First-principles data

Formula, Space group, Functional, Average volume per atom [A^3/atom], experiment
ZrNb₂Ir intermetallic, F4̄3m, r²SCAN, 17.5, -
bismuth indium tin oxide (BiInSnO₆), P4₂nm, r²SCAN, 12.9, -
Sc₂PdAl intermetallic, Fm3̄m, r²SCAN, 18.8, -
silver bismuth sulfide (Ag₃BiS₃), R3c, r²SCAN, 22.8, -
Fe₂CoPt intermetallic, I4/mmm, r²SCAN, 12.9, -
C₁₆H₁₁N₃O₂, P1̄, r2SCAN+rVV10, 9.6, -
barium americium tin oxide (Ba₂AmSnO₆), Fm3̄m, r²SCAN, 15.5, -
AgAu₅Ga intermetallic, P4/mmm, r²SCAN, 18.0, -
C₆H₆ClO₂PSn, P1̄, r2SCAN+rVV10, 12.1, -
NaCuNpTe3, Cmcm, r2SCAN+rVV10, 28.9, -
rubidium barium uranium iodide (RbBaUI₆), P3̄1c, r2SCAN+U, 54.2, -
Na2Ni(SO4)2·4H2O, P21/c, r2SCAN+U, 9.7, "volume = 9.82 Å³/atom (294 K, diffraction)"
Ti4Ni3Zn, R-3m, r²SCAN, 13.9, -
SrPb2HgF8, Pmmm, r²SCAN, 16.2, -
BaIn3Bi2, C2/m, r2SCAN+rVV10, 32.3, -
K3CeNp2S6, C2/m, r2SCAN+rVV10, 27.3, -
sodium mercury fluoride (Na₆Hg₃F₁₄), P3, r²SCAN, 15.1, -
CaV(AsO₄)₂, C2/m, r2SCAN+U, 12.8, -
potassium palladium oxide (K₄PdO₄), I4/m, r²SCAN, 18.1, -
Rb₃TaBr₂F₆, C2/m, r²SCAN, 28.8, -
Na2Co3O6, C2/m, r2SCAN+U, 10.1, -
sodium silver tin bromide (NaAgSnBr₄), Imma, r2SCAN+rVV10, 30.8, -
Rb₂OsO₂F₄, C2/m, r²SCAN, 16.4, -
copper manganese nitride (CuMn₁₀N₈), C2/m, r²SCAN, 10.3, -